According to HLE17, InSbSe2 in R3m (lattice fixed to that of InSbS2) has a computed band gap of 0.00 eV.
At the EAM (force field) level, MoNi2 in P6/mmm (remark: without LO-TO splitting) shows a highest optical phonon frequency at Γ of 259 cm⁻¹.
At the rev-vdW-DF2 level, Zr3Se5Te in R3 shows a V/N of 26.1 Å³/atom.
At the MACE-MPA-0 (machine-learned potential) level, CoCuInSb in P2/m shows a V/N of 18.1 Å³/atom.
According to DFT-PBEsol, Pb4Sn3Se2Te5 in R3m (-2.25% (0001) biaxial strain) has a total energy per atom referenced to zero strain of 6.977 meV atom⁻¹ and a ⟨σ∥⟩ (tension positive) of -1.613 GPa.
At the DFT-PBEsol level, FeNi2S4 in Fd-3m (lattice fixed to that of FeCr2S4) (remark: doubtful) shows an average nearest-neighbor distance of 2.281 Å.
According to DFT-r2SCAN, HgTl2PbBr4 in C2/m (-0.5% (100) biaxial strain) has a CBM effective mass of 0.35 m_0.
At the r²SCAN+D3(BJ) level, gamma-glycine (C2H5NO2) in P31 (at 4 GPa) shows a V/N of 6.8 Å³/atom. Measurements on C2H5NO2 (P31) at ambient pressure find a volume of 7.78 Å³/atom (153 K, diffraction).
According to DFT-r2SCAN, Mn5Te4 in I4/m (ISPIN = 1) has an electronic DOS in a window of about ±0.2 eV centered on the Fermi energy of 1.493 states/eV per atom and an energy relative to the FM-initialized state of 1289 meV per Mn atom.
According to HSE06+D3(BJ), C4H3BrN2 in P21/c (at 2 GPa) has a CBM effective mass of 3.15 m_0.
According to DFT-r2SCAN, Mo3Mg in Pm-3n (lattice fixed to that of Mo3Zn) has a ν (Hill average) of 0.319, a longitudinal sound velocity vl (polycrystalline) of 6.648 km/s, a transverse acoustic velocity vT in polycrystalline form of 3.425 km/s and a θD from the mean sound velocity of 463.4 K.
At the BEEF-vdW level, Fe6NiPtN2 in P4/mmm (ordered P4/mmm structure with 33% unlike-atom pairs) shows an electronic DOS in a window of about ±0.4 eV centered on the Fermi energy of 0.929 states/eV per atom, a spin polarisation near the Fermi level of -61.66 % and a highest spin magnetic moment among all atomic sites of 2.585 Bohr magnetons.
According to PET-OMAD-S (machine-learned potential), Sc2Zn3Si in Fmmm has a V/N of 16.3 Å³/atom.
At the DFT-r2SCAN level, La4Zn2Al in R-3m shows a V/N of 28.9 Å³/atom.
According to DFT-HSE06, Sc3CoIn in P63/mmc has an electronic DOS in a window of about ±0.2 eV centered on the Fermi energy of 0.638 states/eV per atom.
According to rigid-ion Morse (force field), Sc2GeO5 in C2/c has a V/N of 12.7 Å³/atom. In the lab, Sc2GeO5 (C2/c) shows a volume of 12.69 Å³/atom (diffraction).
According to DFT-HSE06, NbTa2SiC4 in P3m1 has a computed band gap of 0.00 eV.
At the r²SCAN+D3(BJ) level, Mg2Al2Se3Te2 in P-3m1 shows a direction-averaged hole mass mh (harmonic mean) of 0.700 m_0.
According to DFT-PBEsol, Zr3Co3Zn2Hg in Amm2 (ordered Pm structure with 50% unlike-atom pairs) has a V/N of 15.5 Å³/atom.
According to DFT-HSE06, TlGeTe3 in P21/m has an electronic DOS in a window of about ±0.2 eV centered on the Fermi energy of 0.264 states/eV per atom.
According to PET-OMat-S (machine-learned potential), Y6AlN7 in I4/mmm has a Voigt–Reuss–Hill shear modulus of 116.5 GPa, a polycrystalline Young's modulus (Hill) of 278.3 GPa, a stiffness matrix element C11 of 308.7 GPa, a stiffness matrix element C12 of 60.07 GPa, a stiffness matrix element C13 of 82.40 GPa and a stiffness matrix element C33 of 296.4 GPa.
At the optB88-vdW level, Sr3Ir in P6322 (remark: doubtful: it includes the strain energy of another functional's geometry) shows a formation energy per atom of -0.24 eV/atom.
At the DFT-HSE06 level, SrNiH6 in R-3m shows a unit-cell edge length a of 4.700 Å, a c-axis lattice parameter of 11.80 Å, a density ρ of 3.362 g/cm^3 and an average nearest-neighbor distance of 1.624 Å.
At the rev-vdW-DF2 level, HfZr2Se6 in P-31c shows a computed minimum direct energy gap of 0.944 eV.
According to DFT-r2SCAN, TaNiSi2 in Cmcm has a density ρ of 9.011 g/cm^3, an average nearest-neighbor distance of 2.309 Å, a unit-cell edge length a of 3.457 Å, a b-axis lattice constant of 16.86 Å, a c-axis lattice parameter of 3.741 Å and a mean Ta-site bond distance (CN = 14) of 2.911 Å.
At the DFT-PBEsol level, Co6InO8 in Fm-3m shows an electronic DOS in a window of about ±0.4 eV centered on the Fermi energy of 1.033 states/eV per atom, a spin polarisation near the Fermi level of -94.47 % and a highest spin magnetic moment among all atomic sites of 1.101 Bohr magnetons.
At the DFT-HSE06 level, ordered Cd2Ge0.5Si0.5O4 in P2/m (lattice fixed to that of Cd4SnSiO8) (remark: doubtful) shows a direction-averaged hole mass mh (harmonic mean) of 4.718 m_0.
At the mTASK level, CdSnP2 in Amm2 shows an electronic DOS in a window of about ±0.4 eV centered on the Fermi energy of 0.070 states/eV per atom.
At the DFT-PBEsol level, Hf4Ru3Co in Pmmm (+0.5% (001) biaxial strain) shows a V/N of 16.2 Å³/atom.
According to DFT-r2SCAN, Sr2GaTaO6 in I4/m has a V/N of 12.3 Å³/atom. Measurements on it find a volume of 12.27 Å³/atom (298 K, diffraction).
According to DFT-PBEsol, Ba2TlNbO6 in R-3 (remark: without LO-TO splitting) has a highest optical phonon frequency at Γ of 754 cm⁻¹.
At the optB88-vdW level, Mg4Ga2N in I41/amd (remark: doubtful: it includes the strain energy of another functional's geometry) shows a formation energy per atom of -0.49 eV/atom.